Computed values

crystal  space group  case  theory  remark  result  observed
Ti3S3Se2Te  P3m1  -  GFN1-xTB (tight binding)  doubtful: it relaxed to a cell whose proportions differ from the given one's by over 8%  average DOS within approximately ±0.2 eV of the Fermi level 1.119 states/eV per atom  -
ZnCoMn2  P4mm  -0.75% biaxial strain in the (100) plane  PET-OMat-S (machine-learned potential)  -  elastic strain energy -0.440 meV/atom; mean biaxial stress (tension positive) -1.063 GPa  -
dibarium stannate  Pbam  -  HSE06  doubtful: it includes the strain energy of another functional's geometry  ΔEf -2.3 eV per atom  -
scandium sesquisulfide  R-3  -  r2SCAN  -  wavenumber of the lowest-lying optical phonon at the Brillouin zone centre (negative if imaginary) 131.4 cm⁻¹; lattice thermal conductivity at 300 K, averaged over x, y and z 5.879 W/m·K; κL (⊥ c, 300 K) 6.583 W/m·K; lattice thermal conductivity in the c direction at 300 K 4.472 W/m·K; κl,avg (300 K, no isotope scattering) 5.896 W/m·K  -
KNaAu2S2  Amm2  -  PBEsol  -  reciprocal of the direction-averaged inverse hole effective mass 0.817 m0; G_VRH 6.56 GPa; polycrystalline Young's modulus (Hill) 17.15 GPa; Hill-averaged Poisson ratio 0.307; polycrystalline P-wave velocity 2.023 km s⁻¹  -
InYAgNaI6  R3  +1% biaxial strain in the (0001) plane  MN15  -  calculated bandgap energy 4.7 eV  -
zinc-blende strontia  F-43m  -  r2SCAN-L  -  calculated bandgap energy 2.6 eV  SrO (Fm-3m): band gap = 5.8 eV
BiSbAs2  R3m  +0.5% uniaxial strain along [1-100]  optPBE-vdW  -  volume 30 Å3/atom  -
shcherbinaite (vanadia)  -  +3% biaxial strain in the (100) plane, other dimensions held  r2SCAN  -  elastic strain energy 10.40 meV/atom; mean biaxial stress (tension positive) 4.011 GPa  -
Cd3BeO4  I-42m  -  r2SCAN+D3(BJ)  doubtful  static dielectric constant ε0 11  -
Co2Ni2GeTi  P4mm  -  PBEsol+DMFT  -  calculated bandgap energy 0.0 eV  -
Ni2Ru3  Cmmm  -  PBEsol  -  wavenumber of the lowest-lying optical phonon at the Brillouin zone centre (negative if imaginary) 105.8 cm⁻¹  -
KAgC2  P4/mmm  -  PBEsol  -  ΔEf 0.4 eV per atom  -
BiCs4AsSb4  Fmm2  -  r2SCAN  -  average electron effective mass 1.63 m0  -
alpha-zirconium  P6_3/mmc  -  HSE06  -  volume 23 Å3/atom  volume = 23.28 Å³/atom (diffraction)
BaSe2Te  Cc  -  HSE06  doubtful: it relaxed to a cell whose proportions differ from the given one's by over 8%  S-wave velocity of the polycrystalline material 1.321 km s⁻¹; Debye temperature derived from elastic moduli 130.3 K  -
TaZrScO6  P4_2nm  -1.2% biaxial strain in the (001) plane  r2SCAN  -  calculated Eg (direct) 3.944 eV  -
AgAuSn8  C222  +2% biaxial strain in the (100) plane  vdW-DF-cx  -  volume 26 Å3/atom  -
VGa3O7  R3m  -1% biaxial strain in the (11-20) plane  PBEsol  -  static dielectric constant ε0 11  -
Zn2GaFe3  P6/mmm  -  HSE06  not the ground state  ΔEf 0.1 eV per atom  -
SnGaNi  F-43m  -  PBEsol  -  bulk modulus B 104 GPa  -
beryllia  Pm-3n  -  r2SCAN+rVV10  -  calculated bandgap energy 5.6 eV  BeO (wurtzite, P63mc): band gap = 10.6 eV
W4Mo  P-1  -  HSEsol+SOC  -  volume 16 Å3/atom  -
TiNbCu  P4/nmm  -  r2SCAN  -  ΔEf -0.1 eV per atom  -